With optB88-vdW, we obtain for YAl2BN4 (space group Pm) a calculated Eg (direct) of 2.366 eV. With HSE06@PBE, we obtain for Ge6 Si5 Sn1 (space group Cm) (-1.2% [100] uniaxial strain) a calculated Eg (direct) of 0.791 eV. With rev-vdW-DF2, we obtain for ScB7N8 (space group Amm2) a calculated Eg (direct) of 1.666 eV. Calculations on F3 I1 Sn2 (space group Cmcm) (-0.5% [100] uniaxial strain) with DFT (LDA) yield a calculated Eg (direct) of 2.324 eV. Calculations on As2 Pb1 S4 (space group Pnma) (P = 6 GPa) with DFT-PBE yield a calculated Eg (direct) of 0.790 eV. Calculations on orthorhombic indium(II) sulfide with DFT-PBEsol yield a calculated Eg (direct) of 1.479 eV. Measurements on it find a smallest direct gap of 2.58 eV (orthorhombic, single crystal, 10 K, optical absorption). Calculations on Al1 B1 In4 N6 (space group P3m1) (P = 4 GPa) with DFT-PBE yield a calculated Eg (direct) of 0.201 eV. Calculations on an atomically thin sheet of Ge1 Se1 Sn1 Te1 (uniaxially strained by -0.8% along a shortest lattice vector) with HSE06@PBE yield a calculated Eg (direct) of 1.007 eV.